First-principles data

## GaAlAs2 (P3m1)
PBEsol results
remark: without LO-TO splitting
highest zone-center phonon: 354 cm⁻¹

## MgCdSnGeO6 (No. 146), biaxially strained by -1.5% in the (0001) plane
GLLB-SC results
hole mass (harmonic mean over directions): 2.046 m_e

## FeNiB2 (Pmc21), +1.6% uniaxial strain along [010], other dimensions held
PBEsol results
energy relative to the unstrained cell: 3.138 meV/atom
uniaxial stress, positive in tension: 8.031 GPa

## β-NaFeO2-type magnesium silicon nitride
PET-OMat-S (machine-learned potential) results
remark: without LO-TO splitting
highest zone-center phonon: 933 cm⁻¹
experimental value: highest zone-centre phonon = 1026 cm⁻¹ (wurtzite-derived orthorhombic, powder, Raman)

## triiron carbide (No. 62)
PBEsol results
lattice constant a: 4.951 Å
lattice constant b: 6.668 Å
lattice constant c: 4.379 Å
density: 8.251 g/cm³
mean distance to the nearest neighbour: 1.948 Å
shortest distance from Fe to its first shell of neighbours: 1.939 Å
experimental value: a = 5.084, b = 6.739, c = 4.514 Å (80 K, diffraction, on the paper's own axes), density = 7.694 g/cm³ (cementite)

## BiAlO3 (R3m)
mBJ results
calculated band gap: 3.91 eV

## CrNbHfN3 (No. 156)
PBE results
remark: not the ground state
calculated band gap: 0.00 eV

## HgAl3 (P-6m2)
LDA results
calculated band gap: 0.00 eV

## Si3GeO8 (No. 47), under uniaxial strain of +1.5% in the [100] direction, other dimensions fixed
r²SCAN results
hole mass (harmonic mean over directions): 1.260 m_e
energy relative to the unstrained cell: 3.623 meV/atom
uniaxial stress, positive in tension: 10.11 GPa

## Fe5Co3 (No. 229), biaxially strained by -0.8% in the (001) plane
EAM (force field) results
energy relative to the unstrained cell: 0.683 meV/atom
mean in-plane stress, positive in tension: -1.183 GPa

## gadolinium sesquioxide (No. 191)
HSE06 results
magnetic moment: 2.80 μB per atom

## HfZrSnS6 (No. 156)
PBE results
volume: 21.8 Å³ per atom

## Ru3Ir (Imm2), +1.6% biaxial strain in the (100) plane, other dimensions held
CHGNet 0.3.0 (machine-learned potential) results
energy relative to the unstrained cell: 14.35 meV/atom
mean in-plane stress, positive in tension: 9.625 GPa

## Na2KSe3 (No. 38)
SevenNet-l3i5 (machine-learned potential) results
volume: 29.8 Å³ per atom

## SnSi2Ge3 (No. 44), +0.5% [001] uniaxial strain
GFN1-xTB (tight binding) results
volume: 24.5 Å³ per atom

## TaB2 (P6/mmm), on the lattice of VB2
optB88-vdW results
remark: without LO-TO splitting
highest zone-center phonon: 905 cm⁻¹

## InGa2YN4 (No. 111)
PBEsol results
bulk modulus: 147 GPa

## wurtzite indium monoarsenide
HSE06 results
calculated band gap: 0.54 eV
experimental value: InAs (wurtzite, P63mc): band gap = 0.48 eV (nanostructure, 10 K, polarized photocurrent spectroscopy)

## IrCoSi2 (No. 4), -1.2% [001] uniaxial strain
PBE results
volume: 12.3 Å³ per atom

## rutile tungsten(IV) oxide
r²SCAN results
density: 10.77 g/cm³
mean distance to the nearest neighbour: 1.971 Å
lattice constant a: 4.978 Å
lattice constant c: 2.687 Å
mean distance from the W site to its 6 nearest neighbours: 2.024 Å
experimental value: WO2 (P21/c): density = 10.8 g/cm³

## In4Ga2As3Sb3 (No. 38)
MACE-MPA-0 (machine-learned potential) results
formation energy: 0.01 eV per atom

## Sn2Ge2SeS2Te (No. 6), +0.8% [001] uniaxial strain
LDA results
electron effective mass: 0.45 electron masses

## NiFe (No. 187), -2.4% [1-100] uniaxial strain
PBE results
magnetic moment: 1.58 μB per atom
experimental value: unstrained Fe0.5Ni0.5 (alloy, Fm-3m): saturation moment per atom = 1.65 μB (magnetisation)

## cubic CsPbCl3 (Pm-3m)
vdW-DF2 results
shear modulus (Hill average): 10.51 GPa
Young's modulus (Hill average): 27.77 GPa
elastic constant C11: 57.54 GPa
elastic constant C12: 10.02 GPa
elastic constant C44: 5.65 GPa
experimental value: shear modulus = 5.67 GPa (cubic perovskite, single crystal, 323 K, isotropic Hill average from single-crystal elastic constants, ultrasonic pulse), C44 = 5.04 GPa (by ultrasound)